First-principles data

| formula | space group | system | functional | remark | result | lab value |
|---|---|---|---|---|---|---|
| NaInO2 | P4mm | on the lattice of CuInO2 | PBE | - | calculated band gap 0.00 eV | unstrained NaInO2 (rhombohedral delafossite, R-3m): band gap 3.9 eV (powder, diffuse reflectance spectroscopy) |
| GeSc4Te7 | P-3m1, No. 164 | - | rev-vdW-DF2 | - | volume 29.2 Å³/atom | - |
| manganese disulphide | Pa-3, No. 205 | in the ferromagnetic phase | r2SCAN | - | spin polarisation near the Fermi level -96.26 %; largest spin moment on one atom 1.176 μB | MnS2 (pyrite, Pa-3): ordered moment 5 μB (for Mn) |
| TaMoS2Se2 | P-6m2 | -1% biaxial strain in the (0001) plane | PBE+D3(BJ) | - | density of states within about 0.2 eV of the Fermi level 0.479 states/eV per atom; energy relative to the unstrained cell 3.197 meV/atom; mean in-plane stress, positive in tension -2.478 GPa | - |
| In2TaNbP4Br4 | - | sheet | r2SCAN | doubtful: it includes the strain energy of another functional's geometry | formation energy -0.50 eV/atom | - |
| CdHf5 | P-62m, No. 189 | - | PBE | - | volume 22.3 Å³/atom | - |
| monoclinic GaAlO3 | C2/m | -2% biaxial strain in the (001) plane | PET-OMat-S (machine-learned potential) | - | energy relative to the unstrained cell 9.598 meV/atom; mean in-plane stress, positive in tension -7.550 GPa | - |
| δ-TaNi3 | - | -1.2% [001] uniaxial strain | PET-OMat-S (machine-learned potential) | - | energy relative to the unstrained cell 1.445 meV/atom; uniaxial stress, positive in tension -3.128 GPa | - |
| cadmium pyrotantalate | Fd-3m, No. 227 | - | PBEsol | - | volume 12.8 Å³/atom | volume 12.71 Å³/atom (diffraction) |
| Ru11Mo | Pmm2 | +1% uniaxial strain along [100] | PBE | - | longest distance from Ru to its first shell of neighbours 2.759 Å; mean transverse strain -0.240 % | - |
| BaSrSn2S6 | P-6m2, No. 187 | - | PBE | doubtful: the gap is so narrow that the bands may be crossed or inverted | calculated smallest direct gap 0.198 eV | - |
| ordered Al0.75In0.25Sb | Pm-3m, No. 221 | - | PBEsol | - | density of states within about 0.2 eV of the Fermi level 0.572 states/eV per atom | - |
| MgMn5O7F | R3m | - | PBE+U | - | lattice constant a 6.150 Å; lattice constant c 15.26 Å | - |
| chalcopyrite CuGaSe2 | I-42d | +3% uniaxial strain along [110] | PBEsol | - | lattice constant a 5.660 Å; lattice constant c 10.88 Å; density 5.553 g/cm³; mean distance to the nearest neighbour 2.400 Å; shortest distance from Se to its first shell of neighbours 2.389 Å; longest distance from Se to its first shell of neighbours 2.450 Å | unstrained CuGaSe2 (chalcopyrite, I-42d): a = 5.604, c = 11.089 Å, density 5.56 g/cm³ |
| SrZnHf2O6 | P4/mmm | - | PBEsol | - | electron effective mass 0.28 m_e | - |
| LiPd7 | Fm-3m, No. 225 | - | LAK | doubtful: it includes the strain energy of another functional's geometry | formation energy -0.01 eV/atom | - |
| NbZrC2 | P4/mmm, No. 123 | in the unit cell of HfZrC2 | PET-MAD-S 1.6 (machine-learned potential) | without LO-TO splitting | highest zone-center phonon 552 cm-1 | - |
| MnPdNi6 | P4/mmm, No. 123 | - | PBEsol | - | volume 11.2 Å³/atom | - |
| In5Sb4Bi | Imm2 | - | PBEsol | - | volume 35.3 Å³/atom | - |
| GeSi2 | P-3m1 | -2% biaxial strain in the (0001) plane | HSE06@PBE | - | calculated band gap 0.92 eV | - |
| KLiTa2O6 | Cmmm | - | HSE06@PBE | - | calculated smallest direct gap 4.065 eV | - |
| PbFe2HfO6 | R3, No. 146 | - | PBE | - | hole mass (harmonic mean over directions) 1.767 m_e; largest spin moment on one atom 3.923 μB | - |
| W2TiVO8 | Immm, No. 71 | +2.4% biaxial (001) strain at constant perpendicular cell length | r2SCAN | not the ground state | density of states within about 0.4 eV of the Fermi level 0.269 states/eV per atom; spin polarisation near the Fermi level 56.01 %; largest spin moment on one atom 1.593 μB | - |
| ZrSiC2 | P63mc, No. 186 | under biaxial strain of -1% in the (0001) plane | optB88-vdW | - | calculated band gap 0.82 eV | - |